DFT results

At the PBEsol+DMFT level, Cr3Se4 (P-1) (+1.5% (001) biaxial strain) shows a largest lasting moment of a d shell in the paramagnet of 3.381 μB and a largest instantaneous moment of a d shell of 3.608 μB. According to r2SCAN meta-GGA, L21 MnRu2Sb has a volume of 15 Å³/atom. According to MACE-MPA-0 (machine-learned potential), CoNi2Cu2 (Imm2) has a shear modulus (Hill average) of 75.42 GPa, a Young's modulus (Hill average) of 196.5 GPa, a Poisson's ratio (Hill average) of 0.303, a longitudinal speed of sound in a polycrystal of 5.476 km/s, a transverse speed of sound in a polycrystal of 2.912 km/s and an elastic Debye temperature of 431.3 K. According to r²SCAN+D4, C7H7NO3S (P-1) (6 GPa) has a volume of 8 Å³/atom. As measured, C7H7NO3S (P-1) at ambient pressure has a volume of 10.10 Å³/atom (120 K, diffraction). At the HSE12s level, SiSb4Te7 (P-3m1) (-2.4% (0001) biaxial strain) shows a calculated smallest direct gap of 0.422 eV. At the DFT (PBEsol) level, AlAsS2 (P2/c) shows a mean distance from the As site to its 2 nearest neighbours of 2.501 Å. According to DFT (PBEsol), Ta5Nb4 (I4/mmm) has a density of states within about 0.2 eV of the Fermi level of 1.351 states/eV per atom. At the DFT (PBEsol) level, Fe5Ni4Si3 (C2/m) shows a density of states within about 0.4 eV of the Fermi level of 0.848 states/eV per atom, a spin polarisation near the Fermi level of -26.46 %, a largest spin moment on one atom of 2.488 μB and an energy relative to the Imm2 order with 67% unlike pairs of -11.99 meV/atom.